Crystal, Space group, Case, experiment, Theory, Remark, Result
tantalum arsenide (TaAs), I4₁md, -, -, r2SCAN+rVV10, -, volume 17.2 Å³/atom
double perovskite Sr₂ZnUO₆, -, -, -, r²SCAN, -, net magnetic moment 0.00 μB/atom
vacancy-ordered double perovskite K₂TiCl₆, -, -, formation enthalpy -1747 kJ/mol, r²SCAN, -, formation energy -2.08 eV/atom
calcium scandium palladium germanide (Ca₃ScPd₁₂Ge₂), P2₁/m, -, -, r²SCAN, -, formation energy -0.71 eV/atom
magnesium selenide (MgSe), I4̄3m, -, "MgSe (zinc blende, F-43m): band gap 4.05 eV (300 K)", G₀W₀@HSE06, -, least direct gap by G0W0 from HSE06 5.27 eV; excess of the least direct gap over the band gap by G0W0 from HSE06 0.27 eV
intermetallic LiTiPdGa, F4̄3m, -, -, r2SCAN+rVV10, -, formation energy -0.43 eV/atom
cobalt manganese fluoride (CoMn₂F₆), P1̄, -, -, r2SCAN+U, -, calculated band gap 3.11 eV
Li3NbO4, P-3m1, -, -, r²SCAN, -, calculated band gap 5.72 eV
scandium magnesium nickel silicide (Sc₄Mg₂NiSi₃), Amm2, -, -, r²SCAN, -, density 3.36 g/cm³; energy above competing phases 74 meV/atom; cohesive energy 4.43 eV/atom; states at Fermi level 0.45 per eV per atom
Te3O8, C2, -, -, r²SCAN, -, density 5.65 g/cm³; energy above competing phases 27 meV/atom; cohesive energy 3.63 eV/atom
sodium gold bromide (NaAuBr₄), P1̄, -, -, r2SCAN+rVV10, -, volume 29.3 Å³/atom
scandium chloride (Sc₇Cl₁₀), Cm, -, -, r²SCAN, -, formation energy -1.97 eV/atom
scandium gold carbide (Sc₃Au₄C), Immm, -, -, r²SCAN, -, formation energy -0.58 eV/atom
NO₂, Cm, -, -, r2SCAN+D4, -, calculated least direct gap 2.28 eV
potassium thallium vanadium oxide (KTlVO₄), P3̄m1, NM calculation, -, r2SCAN+U, -, calculated band gap 3.07 eV
strontium scandium tantalum oxide (Sr₂ScTaO₆), P2₁/c, -, -, r²SCAN, -, energy given off on taking up solid Si 0.63 eV per Si atom; mass that the first step takes up as Si 10.5 %
intermetallic WFe₂, P6₃/mmc, -, -, GGA-PBE, -, largest atomic moment 1.15 μB; magnetisation 0.36 T; size of the spin polarisation at Fermi level 35 %
lanarkite-type Pb₂MoO₅, -, NM calculation, Pb2MoO5 (C2/m): volume 16.98 Å³/atom (diffraction), GGA-PBE, -, volume 18.6 Å³/atom
rhombohedral In₂O₃, -, -, In2O3 (Ia-3): electronic permittivity 4.5, r²SCAN, -, electronic permittivity by r2SCAN 4.47
HfTi2N3Cl3, Aea2, -, -, r2SCAN+rVV10, -, calculated band gap 1.25 eV
β-Li₃N, -, -, Li3N (P6/mmm): band gap 2.2 eV (300 K), DD-r2SCANH, -, calculated band gap 3.06 eV
MAB phase Mo₂AlB₂, Cmmm, -, -, r²SCAN, -, net magnetic moment 0.00 μB/atom
lanthanum cobalt aluminum oxide (La₂CoAlO₆), R3̄, -, -, r2SCAN+U, -, density 6.99 g/cm³; energy above competing phases -1 meV/atom
ReNiSi, P-62m, -, -, r²SCAN, -, volume 12.1 Å³/atom
FeRe2O8, P-3m1, -, -, r²SCAN, the magnetic order is undecided, largest atomic moment 3.57 μB; magnetisation 0.26 T; size of the spin polarisation at Fermi level 100 %; lead of parallel spins over the best other order 0.0 meV per magnetic atom
calcium aluminum silicide (CaAl₂Si₂), P3̄m1, -, volume 21.11 Å³/atom (diffraction), r²SCAN, -, volume 21.1 Å³/atom
CeTa4B4C, Immm, -, -, GGA-PBE, -, volume 12.5 Å³/atom
LiGeBO₄, I4̄, -, -, GGA-PBEsol, -, net magnetic moment 0.00 μB/atom
molybdenum iron boride (Mo₅FeB₂), I4/mcm, -, -, r²SCAN, -, density 9.21 g/cm³; energy above competing phases 91 meV/atom; cohesive energy 5.84 eV/atom; states at Fermi level 0.49 per eV per atom
rubidium bismuth indium oxide (RbBiIn₂O₆), P6₃/m, -, -, r²SCAN, -, formation energy -1.52 eV/atom
La₄O₄(SO₄)S, C2, -, -, HSE, -, calculated least direct gap 4.36 eV
intermetallic LaRh, Pm3̄m, -, -, r²SCAN, -, density 8.76 g/cm³; cohesive energy 5.35 eV/atom; states at Fermi level 0.63 per eV per atom